Computed values

When CaRu2As2 [I4/mmm, No. 139] is calculated with r2SCAN+rVV10, the net magnetic moment is 0.00 μB/atom. We ran r2SCAN meta-GGA on D88 Zr5Si3 and found that its volume is 19.3 Å³/atom. Experimentally, it has a volume of 18.71 Å³/atom (diffraction). When BC2N [R3m, No. 160] is calculated with r2SCAN meta-GGA, the formation energy is -0.40 eV/atom. We ran r2SCAN meta-GGA on Li3LaSb2 [P-3m1, No. 164] and found that its formation energy is -1.03 eV/atom.